DFT results

Q: What does MACE-MPA-0 (machine-learned potential) give for MoNi3 [P63/mmc] (remark: without LO-TO splitting)?
A: The top optical phonon is 212 cm⁻¹.

Task: estimate the GGA-PBEsol result for In2WO6 [I-42m] (remark: without LO-TO splitting).
Answer: top optical phonon 983 cm⁻¹

Q: What does SevenNet-l3i5 (machine-learned potential) give for Na3Sc3Ga2N6 [P-6] (remark: without LO-TO splitting)?
A: The top optical phonon is 592 cm⁻¹.

Task: estimate the PET-OMat-S (machine-learned potential) result for BaMgAg2V2O8 [P-3] (remark: without LO-TO splitting).
Answer: top optical phonon 839 cm⁻¹

Task: estimate the r²SCAN result for BaMg2Si2O7 [C2/c] (+3% biaxial strain in the (001) plane) (remark: without LO-TO splitting).
Answer: top optical phonon 1041 cm⁻¹

Task: estimate the PET-OMat-S (machine-learned potential) result for Pd2CuGa [P4/mmm] (+1.6% biaxial strain in the (001) plane) (remark: without LO-TO splitting).
Answer: top optical phonon 210 cm⁻¹

Task: estimate the r²SCAN result for half-Heusler MgCuSb ((001) biaxial strain, ε = -1.5%) (remark: without LO-TO splitting).
Answer: top optical phonon 227 cm⁻¹

Q: What does WC give for a two-dimensional (2D) nanosheet of Cs2O (remark: without LO-TO splitting)?
A: The top optical phonon is 325 cm⁻¹.

Task: estimate the SevenNet-0 (machine-learned potential) result for MgSnF6 [P-31c] (remark: without LO-TO splitting).
Answer: top optical phonon 605 cm⁻¹

Q: What does MACE-MPA-0 (machine-learned potential) give for Hf2SeS [P-3m1] (remark: without LO-TO splitting)?
A: The top optical phonon is 294 cm⁻¹.

Q: What does MACE-MPA-0 (machine-learned potential) give for Mg2Cd2ZnSe5 [R3m] (remark: without LO-TO splitting)?
A: The top optical phonon is 269 cm⁻¹.

Task: estimate the HSE result for Ir7Ag [Fm-3m] (remark: without LO-TO splitting).
Answer: top optical phonon 242 cm⁻¹

Q: What does EAM (force field) give for Fe7Pt [Cmmm] (remark: without LO-TO splitting)?
A: The top optical phonon is 317 cm⁻¹.

Task: estimate the SevenNet-0 (machine-learned potential) result for BaRhCoSnSi [Imm2] (remark: without LO-TO splitting).
Answer: top optical phonon 367 cm⁻¹

Q: What does PET-OMat-S (machine-learned potential) give for Ta3TiMn8Ga4 [Pm-3m] (remark: without LO-TO splitting)?
A: The top optical phonon is 281 cm⁻¹.

Task: estimate the MACE-MPA-0 (machine-learned potential) result for Sr3Ga2O6 [I4/mmm] (remark: without LO-TO splitting).
Answer: top optical phonon 607 cm⁻¹

Q: What does PET-OMAD-S (machine-learned potential) give for InB3N4 [R3m] (remark: without LO-TO splitting)?
A: The top optical phonon is 1195 cm⁻¹.

Task: estimate the PET-OMAD-S+D3(BJ) (machine-learned potential) result for C12H10N2Te2 [P1] (at a pressure of 4.5 GPa) (remark: without LO-TO splitting).
Answer: top optical phonon 3065 cm⁻¹

Q: What does PET-OMat-S (machine-learned potential) give for SrAu3Ga2 [P6/mmm] (remark: without LO-TO splitting)?
A: The top optical phonon is 180 cm⁻¹.

Q: What does PET-MAD-S 1.6 (machine-learned potential) give for Mg2SnZn2Te5 [I-4m2] (remark: without LO-TO splitting)?
A: The top optical phonon is 301 cm⁻¹.

Task: estimate the PET-OMAD-S (machine-learned potential) result for Zr2Nb4TaMoGe4 [I4mm] (remark: without LO-TO splitting).
Answer: top optical phonon 297 cm⁻¹

Q: What does GGA-PBEsol give for vacancy-ordered double perovskite Cs2PtCl6 [Fm-3m] (-0.8% uniaxial strain along [110]) (remark: without LO-TO splitting)?
A: The top optical phonon is 334 cm⁻¹.
As measured, unstrained Cs2PtCl6 (Fm-3m) has a highest zone-centre phonon of 338.9 cm⁻¹ (low-temperature Raman).

Q: What does MACE-MPA-0 (machine-learned potential) give for Ga4STe5 [C2/m] (remark: without LO-TO splitting)?
A: The top optical phonon is 180 cm⁻¹.

Task: estimate the GGA-PBEsol result for A15 V3Sn (remark: without LO-TO splitting).
Answer: top optical phonon 264 cm⁻¹

Q: What does MACE-MPA-0 (machine-learned potential) give for Co2PtNi3 [P3m1] (remark: without LO-TO splitting)?
A: The top optical phonon is 257 cm⁻¹.

Q: What does PET-OMat-S (machine-learned potential) give for SrCu2Se2 [C2/c] (remark: without LO-TO splitting)?
A: The top optical phonon is 249 cm⁻¹.

Task: estimate the GGA-PBEsol result for Ti2W5 [C2/m] (remark: without LO-TO splitting).
Answer: top optical phonon 288 cm⁻¹

Q: What does LDA give for CrCo7 [P-6m2] (remark: doubtful; without LO-TO splitting)?
A: The top optical phonon is 327 cm⁻¹.

Q: What does PET-OMat-S (machine-learned potential) give for Zr8In4Cd3Ga [I4/mmm] (remark: without LO-TO splitting)?
A: The top optical phonon is 211 cm⁻¹.

Task: estimate the PET-OMat-S+D3(BJ) (machine-learned potential) result for C8H28F6N2O4V2 [P-1] (at 0.5 GPa) (remark: without LO-TO splitting).
Answer: top optical phonon 3182 cm⁻¹

Q: What does SevenNet-0 (machine-learned potential) give for AuInSn [R3m] (remark: without LO-TO splitting)?
A: The top optical phonon is 125 cm⁻¹.

Q: What does GGA-PBEsol give for Sr2MgSn3 [Cm] (remark: without LO-TO splitting)?
A: The top optical phonon is 234 cm⁻¹.